Computed values

1. TiNbSb in I4/mmm: GGA-PBEsol heat of formation -0.43 eV atom⁻¹
2. InGa2TeSe2, 2D slab, +1% in-plane uniaxial strain perpendicular to the shortest lattice vector: r²SCAN theoretical smallest direct gap 1.569 eV
3. LiScO2 in R-3m: PBEsol+U (remark: doubtful: the cell is unstable against strain in DFT) c11 227.7 GPa, c12 63.43 GPa, c13 47.28 GPa, c33 294.2 GPa, c44 -14.09 GPa
4. Fe7Pt2Co5 in P4/mmm: LDA net magnetization 1.97 Bohr magnetons per atom
5. LaLu2Co2B2O3 in I4/mmm: PET-MAD-S 1.6 (machine-learned potential) average volume per atom 12.3 A^3/atom
6. ZrIrCo4 in F-43m, +1.5% uniaxial strain along [001], other dimensions held: BLYP density of states within about 0.2 eV of the Fermi energy 1.272 states/eV per atom, spin polarization near E_F -65.45 %, maximum local spin moment 1.437 Bohr magnetons
7. Cu3Ag3In2 in R-3m, -1.5% biaxial strain in the (10-10) plane: GGA-PBEsol mean in-plane normal stress in the tension-positive convention -1.998 GPa
8. TiNbAl6 in Cmme: r²SCAN longest center-to-vertex distance in the Al coordination polyhedron 2.882 Å
9. HfCuPb in P6_3/mmc: r²SCAN theoretical band-gap energy 0.00 eV
10. Al2SiO5 in Cmcm, lattice fixed to that of Al2TiO5: HSE electron band mass 0.37 m_e
11. MgAl2Se2Te2 in C2: r²SCAN average volume per atom 29.2 A^3/atom
12. SnGe4Si7 in P3m1, (0001) in-plane biaxial strain of +3%: r²SCAN average volume per atom 23.1 A^3/atom
13. LaAlF6 in Fm-3m, +1% strain applied along the [110] axis: HSE06+BSE (remark: doubtful) exciton binding energy (lowest direct state) 2.869 eV, E_X (lowest bright state) 6.557 eV, n at 589 nm including e–h interaction 1.417
14. FeB in Pnma, (010)-layered antiferromagnetic order: LDA (VWN) density of states within about 0.2 eV of the Fermi energy 1.022 states/eV per atom, maximum local spin moment 0.832 Bohr magnetons; vs measured: FeB (Pnma): ordered moment = 1.1 μB (for Fe, 4 K, magnetisation)
15. V3Ag in Pm-3m: r²SCAN density of states within about 0.2 eV of the Fermi energy 1.641 states/eV per atom, avg. Fermi velocity v_F 2.380 10⁵ m/s
16. MgPb2S2Se in I4mm: GGA-PBEsol average volume per atom 24.5 A^3/atom